Calculated properties

| compound | symmetry | system | theory | remark | calculated band gap Eg [eV] | experiment |
|---|---|---|---|---|---|---|
| RuAl3 | P42/mnm | - | HSEsol | - | 0.47 | - |
| AgAl8 | I4/mmm | (101) surface, 10.9 Å film | HSE06 | - | 0.00 | - |
| YCuMoWO₈ | P1 | - | HSE06 | - | 1.93 | - |
| CsLiCdTe₂(100) surface | I-4m2 | thickness t = 6.9 Å | N12-SX | - | 2.06 | - |
| RbK₂I₃(010) surface | Immm | thickness t = 10.7 Å | HSE06 | - | 4.87 | - |
| Mg₂SnO₄ | Pbam | - | DD-r2SCANH | - | 6.36 | - |
| TaMoS₃Te | P2/m | - | HSE06 | - | 0.00 | - |
| TiIrCuAl(110) surface | F-43m | thickness t = 4.3 Å | HSE06 | - | 0.00 | - |
| HfSn₃S₄Se₄ | Cm | - | TM | - | 0.60 | - |
| Y3Ni2AuIn3 | P-62m | (10-10) surface, 19.5 Å film | PBEsol | - | 0.00 | - |
| Ir₄Ag₃ | Fmmm | - | HSE06 | - | 0.00 | - |
| AgSbTe2 | Fd-3m | (110) surface, 15.0 Å film | PBEsol | - | 0.00 | bulk AgSbTe2 (Fm-3m): band gap = 0.01 eV (very narrow gap, indirect) |
| CdHg4S2Se3 | Imm2 | (100) surface, 8.5 Å film | HSE06 | - | 1.44 | - |
| Pb₄SO₇ | R3 | - | HSE06 | - | 0.00 | - |
| K2InCl3 | Immm | - | r2SCAN+SOC | - | 3.34 | - |
| Co₃PtPd₂ | - | film, in (100) orientation,, ca. 11 Å thick, in the ordered crystal's own setting, outermost Pd sites occupied by Cu | HSE06 | - | 0.00 | - |
| Cu2ZrSTe2 | C2/m | - | r2SCAN+SOC | - | 0.41 | - |
| MoGaO₃(001) surface | C2/c | thickness t = 7.8 Å | r²SCAN | not the ground state; doubtful | 0.55 | - |
| Co₃Sn₄ | R-3m | - | PBEsol | - | 0.00 | - |
| La5FeAg2 | - | (010) film, about 12 Å thick (on the ordered crystal's own axes) | PBEsol | - | 0.00 | - |
| AgCd2AlSe4 | I-42m | - | HSE06 | - | 1.81 | - |
| Fe₄Pt₃Ni | P4/mmm | - | HSEsol | - | 0.00 | - |
| Mg4YAg | Pmma | - | HSE06 | - | 0.00 | - |
| HfTiMo₂N₂ | Imma | - | HSE06 | - | 0.00 | - |
| LiO | P-6m2 | (11-20) surface, 7.8 Å film | HSE06 | - | 3.67 | bulk LiO (P63/mmc): optical gap = 3.0 eV (powder, 295 K, UV/Vis diffuse reflectance) |
| PdNiSn2 | P-3m1 | (10-10) surface, 6.9 Å film | HSE06 | - | 0.00 | - |
| Fr₂MgF₄(100) surface | I4/mmm | thickness t = 4.2 Å | HSE06 | - | 6.56 | - |
| SrFeB | P4/nmm | - | HSEsol | - | 0.00 | - |
| Y5NiAu4 | P4/mmm | (101) surface, 3.4 Å film | r2SCAN+rVV10 | - | 0.00 | - |
| Au₃Sn₂Bi(100) surface | P2₁/m | thickness t = 14.4 Å | HSE06 | - | 0.00 | - |
| WMoS₂Se₂ | C2/m | atomically thin sheet, 3-layer | HSE06+D3 | - | 1.66 | WMoS2Se2 (alloy, P63/mmc): optical gap = 1.74 eV (nanostructure, UV-Vis absorbance) |
| CaLaAgTe3 | P21/m | (010) surface, 8.7 Å film | HSE06 | - | 1.76 | - |